{"formula": "HfZrO4", "sg": "#13", "xc": "HSE06", "calculated electronic band gap [eV]": 5.8}
{"formula": "wurtzite AlN", "sg": "P63mc", "case": "+1% biaxial strain in the (10-10) plane", "observed": "unstrained AlN (wurtzite, P63mc): band gap = 6.2 eV (298 K)", "xc": "B3LYP", "calculated electronic band gap [eV]": 5.9}
{"formula": "ZnCdSSe", "sg": "#156", "case": "+3.6% uniaxial strain along [0001], other dimensions held", "observed": "Cd0.5Zn0.5S0.5Se0.5 (wurtzite, P63mc): band gap = 2.45 eV (film, 300 K, optical transmission)", "xc": "LDA", "calculated electronic band gap [eV]": 0.3}
{"formula": "MoZr2HfB8", "sg": "#47", "xc": "AM05", "calculated electronic band gap [eV]": 0.0}
{"formula": "rutile TiO2", "sg": "#136", "case": "+1.5% shear strain between [100] and [001]", "observed": "unstrained TiO2 (rutile, P42/mnm): band gap = 3.0 eV (bulk)", "xc": "B3LYP", "calculated electronic band gap [eV]": 3.7}
{"formula": "Ge3Sn3N8", "sg": "#6", "xc": "HSE06", "calculated electronic band gap [eV]": 2.3}
{"formula": "In4Cu7Ni", "sg": "#164", "xc": "PBEsol", "calculated electronic band gap [eV]": 0.0}
{"formula": "zincblende BeSe", "sg": "#216", "case": "+1.5% shear strain between [110] and [001]", "observed": "unstrained BeSe (F-43m): band gap = 4.2 eV", "xc": "r2SCANh", "calculated electronic band gap [eV]": 3.6}
{"formula": "LiTaO3", "sg": "Pnma", "observed": "LiTaO3 (R3c): band gap = 4.7 eV", "xc": "HSE06@PBE", "calculated electronic band gap [eV]": 4.5}
{"formula": "SrHfSb2Te2", "sg": "P4mm", "xc": "PBE", "calculated electronic band gap [eV]": 0.0}
{"formula": "BiLa2Sb3", "sg": "#39", "case": "-3% biaxial strain in the (001) plane, other dimensions held", "xc": "LDA", "calculated electronic band gap [eV]": 0.0}
{"formula": "Pb3SeTe2", "sg": "#164", "xc": "PBE0", "calculated electronic band gap [eV]": 1.6}
{"formula": "Ga3Au", "sg": "#38", "xc": "PBE", "calculated electronic band gap [eV]": 0.0}
{"formula": "Sn5C4Ge", "sg": "#160", "xc": "vdW-DF-C09", "calculated electronic band gap [eV]": 0.0}
{"formula": "TiTaN2", "sg": "I41/amd", "xc": "r2SCAN", "calculated electronic band gap [eV]": 0.0}
{"formula": "Ge2CO6", "sg": "#21", "xc": "PBEsol", "calculated electronic band gap [eV]": 3.4}
{"formula": "Ni5Pt2Fe3", "sg": "#12", "case": "+1.5% biaxial strain in the (001) plane", "xc": "PBE", "calculated electronic band gap [eV]": 0.0}
{"formula": "Sn2LaNaO6", "sg": "#44", "xc": "HSE06@PBE", "calculated electronic band gap [eV]": 3.7}
{"formula": "BiSb3Se3Te3", "sg": "#160", "case": "+0.8% biaxial strain in the (001) plane", "xc": "HSE06", "remark": "doubtful: the step to a band edge, which was taken from another method's bands, may not hold here", "calculated electronic band gap [eV]": 0.2}
{"formula": "Tl2In2IClBr2", "sg": "P4mm", "case": "-2.4% uniaxial strain along [110]", "xc": "PBE", "calculated electronic band gap [eV]": 1.5}
{"formula": "TaLi2SbO6", "sg": "#146", "case": "at 12 GPa", "xc": "GW (G₀W₀@PBE)", "calculated electronic band gap [eV]": 5.1}
{"formula": "TiSiO4", "sg": "#65", "case": "-2.25% uniaxial strain along [100]", "xc": "WC", "calculated electronic band gap [eV]": 1.0}
{"formula": "Zr3N", "sg": "P6322", "xc": "PBEsol", "calculated electronic band gap [eV]": 0.0}
{"formula": "VLiF4", "sg": "#109", "case": "+1.2% biaxial strain in the (100) plane", "xc": "PBE", "calculated electronic band gap [eV]": 0.0}
{"formula": "NaInSnO4", "sg": "Pmc21", "xc": "HSEsol", "calculated electronic band gap [eV]": 3.2}
{"formula": "willemite-II Si3N4", "sg": "I-43d", "case": "+3.38% shear strain between [001] and [110]", "observed": "unstrained Si3N4 (amorphous): band gap = 5.0 eV (approximate value)", "xc": "HSE06@PBE", "calculated electronic band gap [eV]": 5.3}
{"formula": "K2SiO3", "sg": "#36", "xc": "HSE06@PBE", "calculated electronic band gap [eV]": 5.6}
{"formula": "MoW3S6Se2", "sg": "#44", "xc": "B3LYP", "calculated electronic band gap [eV]": 1.7}
{"formula": "cubic BaZrO3", "sg": "Pm-3m", "case": "started as R3m", "observed": "band gap = 4.76 eV (cubic perovskite, UV-visible transmittance)", "xc": "HSE06@PBE", "calculated electronic band gap [eV]": 5.1}
{"formula": "Ba2BiTaO6", "sg": "P4/mmm", "case": "at 5 GPa", "observed": "Ba2BiTaO6 (R-3): band gap = 3.2 eV (film, 40 nm, optical absorption)", "xc": "PBE", "calculated electronic band gap [eV]": 0.0}
{"formula": "SnSiO4", "sg": "#20", "case": "on the lattice of GeSiO4", "xc": "PBE", "calculated electronic band gap [eV]": 2.9}
{"formula": "Ag3As", "sg": "P63cm", "xc": "LDA", "calculated electronic band gap [eV]": 0.0}